Simulation summary

CaCu2O4 (space group I41/a), at the lattice parameters of SrCu2O4; r2SCAN0; computed E_gap 3.0 eV
FeC2N2S2 (space group C2/m), +1.5% uniaxial strain along [100]; DFT (LDA) (remark: not the ground state); net magnetization 0.6 μ_B/atom
CrNi5 (space group F-43m); PBEsol+DMFT (remark: not the ground state); largest local d moment surviving at long times in the paramagnet 4.014 μB; largest unscreened (instantaneous) d-shell local moment 4.160 μB
YAgTe2 (space group P3m1); PBEsol on HSE06 bands + SOC; mean mobility of electrons over crystal directions at 300 K 26.74 cm²/(V s); μn (⊥ c, T = 300 K) 32.01 cm²/(V s); c-axis component of the electron mobility tensor at 300 K 16.21 cm²/(V s)
Mg2Cd3S5 (space group R-3m), -2% biaxial strain in the (10-10) plane; DFT-HSE06; computed E_gap 2.0 eV
AlB4N3P2 (space group Cm); DFT-r2SCAN; lowest zone-center optical phonon frequency (negative if imaginary) 200.4 cm-1
Li3Cu (space group Pmm2); DFT-r2SCAN; density ρ 2.343 g cm⁻³; lattice parameter along the a axis 2.647 Å; b-axis lattice constant 4.523 Å; cell parameter along the c axis 4.995 Å
Rb2NaScCl6 (space group Fm-3m), at the lattice parameters of Rb2NaAlCl6; DFT-HSE06; computed minimum vertical band gap 5.608 eV
TaNbN2 (space group Pmma); DFT-r2SCAN; resistivity ρ at 300 K 24 μΩ cm
NiCo3 (space group Pmmm); BLYP; net magnetization 1.4 μ_B/atom
La3Zn2Ga (space group P4/mmm); PET-OMat-S (machine-learned potential); G_VRH 22.60 GPa; VRH Young's modulus 58.28 GPa; c11 63.39 GPa; c12 37.51 GPa; c13 37.33 GPa; c33 63.68 GPa
ZrTiAg (space group P4/nmm); r2SCAN-L; volume per atom 19 A^3/atom
TiIrCdAl (space group F-43m); r2SCAN+D3(BJ)-ATM; hole eff. mass (directional harmonic avg.) 0.700 m₀
Mg2Nb2Ti (space group I4/mmm); DFT-HSE06; electronic DOS in a window of about ±0.2 eV centered on the Fermi energy 0.655 states/eV per atom
NbMoIr2Al4 (space group P-4m2); DFT-r2SCAN; volume per atom 15 A^3/atom
Ge3C (space group P-3m1); DFT (LDA); c33 258.9 GPa; c44 60.88 GPa; Poisson's ratio (Voigt–Reuss–Hill average) 0.256; Vickers hardness predicted by an empirical model 9.033 GPa; longitudinal wave velocity of the polycrystalline aggregate 5.578 km/s; vt (polycrystal) 3.194 km/s
Ba3NBi (space group P63/mmc); DFT-r2SCAN; computed E_gap 1.1 eV
CaTeO4 (space group P2/c), at the lattice parameters of CaWO4; r2SCAN+D3(BJ)-ATM; lowest zone-center optical phonon frequency (negative if imaginary) 81.53 cm-1; average high-frequency dielectric constant 3.564; long-wavelength index of refraction (isotropic average) 1.888
Ir4Ni (space group R-3m), -3% biaxial strain in the (0001) plane; BEEF-vdW; electronic DOS in a window of about ±0.2 eV centered on the Fermi energy 1.243 states/eV per atom; energy relative to the unstrained structure 59.01 meV per atom; ⟨σ∥⟩ (tension positive) -24.01 GPa
LiO (space group P42/mnm); DFT-HSE06; volume per atom 10 A^3/atom; vs experimental value: LiO (P63/mmc): volume = 8.47 Å³/atom (diffraction)
Rb2Ra2SO2 (space group C2/m); PET-MAD-S 1.6 (machine-learned potential); vt (polycrystal) 1.750 km/s; θD from elastic constants 182.5 K
LaCu2Ga2 (space group I4/mmm); DFT (LDA); lowest zone-center optical phonon frequency (negative if imaginary) 33.49 cm-1
AuSn (space group I4/mmm); DFT-r2SCAN; density ρ 11.28 g cm⁻³; ⟨dNN⟩ 2.801 Å; lattice parameter along the a axis 4.006 Å; cell parameter along the c axis 11.58 Å; mean distance between the tin site and the 6 closest atoms 2.888 Å; vs experimental value: AuSn (NiAs type, P63/mmc): density = 11.6 g/cm³
Ba2TiSnSe6 (space group Fm-3m); DFT-HSE06; bulk modulus 56 GPa
MoCo2 (space group Cmcm); HISS+SOC; electronic DOS in a window of about ±0.2 eV centered on the Fermi energy 0.473 states/eV per atom
CsKPdGe2 (space group P-6m2); DFT-PBEsol; lowest zone-center optical phonon frequency (negative if imaginary) 10.54 cm-1
Cs2PuBrCl5 (space group Cm); DFT-PBEsol; volume per atom 32 A^3/atom
Al2STe2 (space group I41md); MACE-MPA-0 (machine-learned potential); heat of formation -0.6 eV per atom
YZnSn2 (space group P4/nmm), under biaxial strain of +0.5% in the (001) plane; DFT-HSE06 (remark: without LO-TO splitting); highest optical phonon frequency at Γ 180 cm-1
BaNbP2O8 (space group C2/m), +2.25% uniaxial strain along [100]; DFT-r2SCAN; volume per atom 15 A^3/atom
CaLaIrNi (space group Amm2); PET-OMat-S (machine-learned potential); heat of formation -0.4 eV per atom
CaFe2HfO6 (space group R3); MACE-MPA-0 (machine-learned potential) (remark: not the ground state); bulk modulus 138 GPa